Fr2WOCl5 [I4mm], at 8 GPa by PBEsol+SOC => mean density of states in a window of roughly ±0.2 eV centred on EF 0.356 states/eV per atom
Ni8SnGe [C2/m, No. 12] by DFT-HSE06 (remark: doubtful) => mean density of states in a window of roughly ±0.2 eV centred on EF 0.508 states/eV per atom
body-centered cubic Ta, +1.2% [111] uniaxial strain by DFT-r2SCAN => mean density of states in a window of roughly ±0.2 eV centred on EF 1.291 states/eV per atom, average vF 6.065 10⁵ m/s, isotropically averaged Drude plasma energy 8.796 eV, ab-plane unscreened plasma frequency 8.806 eV, Drude ħω_p (c-axis component) 8.775 eV, (ρλ)_avg over directions 4.356 10⁻¹⁶ Ω m² [measured: unstrained Ta (Im-3m): plasma energy 6.2 eV, plasma energy 7.2 eV (295 K, Drude fit)]
TaW2MoP4 [C2, No. 5] by revTPSS => mean density of states in a window of roughly ±0.2 eV centred on EF 0.491 states/eV per atom